Simulation summary

According to MACE-MPA-0+D3(BJ) (machine-learned potential), lead bismuth titanium oxide (PbBi2TiO6) (space group R3) (-1% biaxial strain in the (0001) plane) has a volume of 15.1 Å³ per atom. According to DFT-LDA, GeHfO3 (space group Pm-3m) has a volume of 13.1 Å³ per atom. According to DFT (r2SCAN), marcasite FeS2 (space group Pnnm) (+2% biaxial strain in the (001) plane, other dimensions held) has an energy relative to the unstrained cell of 12.40 meV/atom and a mean in-plane stress, positive in tension of 7.255 GPa. According to PBE+D3(BJ), ScVS2Se2 (space group P3m1) has a magnetic moment of 0.14 μB per atom. As measured, InP (zincblende, F-43m) has a bulk modulus of 71.1 GPa (300 K, derived from measured elastic constants, ultrasonic wave velocity). According to MACE-MPA-0 (machine-learned potential), wurtzite InP (space group P63mc) has a bulk modulus of 65 GPa. According to HSE06@PBE, Li2HfF6 (space group P-31m) has a calculated smallest direct gap of 10.20 eV. According to DFT (PBE), GeBiSbS4 (space group I-4m2) has a volume of 24.2 Å³ per atom. At the SevenNet-l3i5+D3(BJ) (machine-learned potential) level, Ge2CO2 (space group I-4m2) (-0.5% biaxial strain in the (001) plane) (remark: doubtful: it relaxed to a cell whose proportions differ from the given one's by over 8%) shows an energy relative to the unstrained cell of 0.393 meV/atom and a mean in-plane stress, positive in tension of -0.949 GPa. At the PET-OMAD-S (machine-learned potential) level, In5PSb4 (space group R3m) (-0.75% uniaxial strain along [0001]) shows an energy relative to the unstrained cell of 0.444 meV/atom and a uniaxial stress, positive in tension of -0.559 GPa. At the MACE-MPA-0 (machine-learned potential) level, indium copper oxide (InCu7O4) (space group C2/m) (+3.6% biaxial strain in the (001) plane) shows a volume of 14.6 Å³ per atom. According to DFT (PBEsol), Ni6Ge2P (space group P-62m) (at 4 GPa) has a lattice constant a of 6.071 Å, a lattice constant c of 3.141 Å, a density of 8.751 g/cm³, a mean distance to the nearest neighbour of 2.267 Å, a shortest distance from Ni to its first shell of neighbours of 2.194 Å and a longest distance from Ni to its first shell of neighbours of 2.704 Å. According to MACE-MPA-0 (machine-learned potential), TiW intermetallic (space group Cmme) has a volume of 16.4 Å³ per atom. At the DFT-LDA level, Ni4SiGe3 (space group Pm) (-0.8% biaxial strain in the (100) plane) shows a density of states within about 0.2 eV of the Fermi level of 0.272 states/eV per atom, an energy relative to the unstrained cell of 1.201 meV/atom and a mean in-plane stress, positive in tension of -1.881 GPa. At the DFT (PBEsol) level, AuPdSnBi (space group P3m1) shows a formation energy of -0.28 eV per atom. At the DFT-LDA level, VMoO5 (space group I4mm) (remark: doubtful: it includes the strain energy of another functional's geometry) shows a formation energy of -2.29 eV per atom. At the DFT (PBE) level, magnesium zirconium vanadium sulfide (Mg2ZrVS6) (space group R3) shows a formation energy of -1.19 eV per atom. At the DFT (PBEsol) level, LiBiTeO6 (space group Imma) (+0.5% biaxial strain in the (001) plane) shows a volume of 15.6 Å³ per atom. According to TPSS, lutetium gallium oxide (LuGaO3) (space group P6_3/mmc) (-0.5% biaxial strain in the (0001) plane) (remark: doubtful) has a volume of 11.9 Å³ per atom. At the DFT (PBE) level, Pt2Hg2O7 (space group Fd-3m) shows a formation energy of -0.41 eV per atom. In experiments on EuTe (Fm-3m), the volume is 35.68 Å³/atom (diffraction). According to PET-OMat-S (machine-learned potential), europium telluride (EuTe) (space group Fm-3m) has a volume of 35.2 Å³ per atom. At the r2SCAN+rVV10 level, SnSeO4 (space group Pnma) shows a formation energy of -0.97 eV per atom. As measured, unstrained CdH2O2 (Cm) has a volume of 9.85 Å³/atom (diffraction). According to DFT-LDA, hexagonal CdH2O2 (+3% uniaxial strain along [11-20]) has a volume of 9.4 Å³ per atom. According to DFT (PBE), a sheet of WVS2Se2 (on the lattice of WMoS2Se2) has a magnetic moment of 0.01 μB per atom. According to PBE0, lanthanum tantalum oxide (LaTaO4) (space group P2/c) (-0.5% uniaxial strain along [001]) has a calculated smallest direct gap of 6.583 eV. According to DFT (PBEsol), Cr4ZnSiC2 (space group P-6m2) (+0.8% biaxial strain in the (0001) plane) has a strain normal to the (0001) plane of -0.643 %. At the DFT (PBE) level, Rb3AuO2 (space group R-3c) shows a lattice constant a of 8.344 Å, a lattice constant c of 15.71 Å, a density of 5.106 g/cm³ and a mean distance to the nearest neighbour of 2.459 Å. According to DFT (PBEsol), scandium aluminum nitride (ScAlN2) (space group P4/mmm) (remark: without LO-TO splitting) has a highest zone-center phonon of 630 cm⁻¹. According to DFT (PBEsol), InAlS3 (space group P63/mmc) has a hole mass (harmonic mean over directions) of 0.703 m_e. According to DFT (PBEsol), ZrGe3O8 (space group Immm) has a calculated band gap of 1.58 eV. When AlAs (F-43m) is measured, the formation enthalpy is -27.8 kcal/mol (298 K). According to DFT (PBE), rocksalt AlAs has a formation energy of -0.21 eV per atom. At the hybrid DFT (HSE06) level, GeO (space group Pnma) shows a calculated band gap of 2.10 eV. At the rev-vdW-DF2 level, Ge2Sc2Te5 (space group P-3m1) (-0.75% uniaxial strain along [0001]) shows an energy relative to the unstrained cell of 0.265 meV/atom and a uniaxial stress, positive in tension of -0.364 GPa.